rock-salt scandium monosulfide, external pressure of 7.5 GPa | TPSS (remark: doubtful: the cell isn't fully relaxed) | calculated band gap 0.00 eV; vs experiment: ScS (Fm-3m) at ambient pressure: band gap = 0 eV (metallic, no gap)
cubic MgRh2O4 (space group Fd-3m), lattice fixed to that of MgAl2O4 | GLLB-SC (remark: doubtful) | hole effective mass (harmonic mean over directions) 4.398 m₀
tetragonal NbRuRhGa (space group P4mm) | r2SCAN | enthalpy of formation -0.50 eV/atom
rock-salt lanthanum antimonide (space group Fm-3m) | PBEsol | V/N 33.6 Å3/atom; vs experiment: volume = 34.17 Å³/atom (diffraction)
orthorhombic BN (boron nitride) (space group Fmm2) | r²SCAN+rVV10 (remark: doubtful: it includes the strain energy of another functional's geometry) | enthalpy of formation -1.45 eV/atom; vs experiment: BN (phase not stated): formation enthalpy = -254.4 kJ/mol (298 K)
hcp yttrium (space group P63/mmc) | PBEsol | V/N 31.2 Å3/atom; vs experiment: volume = 33.79 Å³/atom (diffraction)
tetragonal HfZrTiN3 (space group I4mm) | PBEsol | ρ(300 K) 24.2 μΩ cm
TiH2 (space group P42/mnm) | r2SCAN | bulk resistivity × MFP, c direction 36.57 10⁻¹⁶ Ω m² | total energy relative to the CaF₂-type structure 210.2 meV atom⁻¹
rhombohedral NaNCO (space group R3m) | r2SCAN | V/N 13.8 Å3/atom; vs experiment: volume = 13.93 Å³/atom (diffraction)
cassiterite (tin dioxide), external pressure of 3 GPa | PET-OMAD-S (machine-learned potential) (remark: without LO-TO splitting) | ω_max(Γ) 744 cm^-1; vs experiment: SnO2 (rutile (cassiterite), P42/mnm) at ambient pressure: highest zone-centre phonon = 773 cm⁻¹ (Raman)
MgZnSe2 (space group P3m1) | LDA | enthalpy of formation -0.93 eV/atom
hexagonal ScAuGe (space group P63mc), +1% (0001) biaxial strain | r2SCAN (remark: doubtful) | electronic DOS in a window of about ±0.2 eV centered on the Fermi energy 0.137 states/eV per atom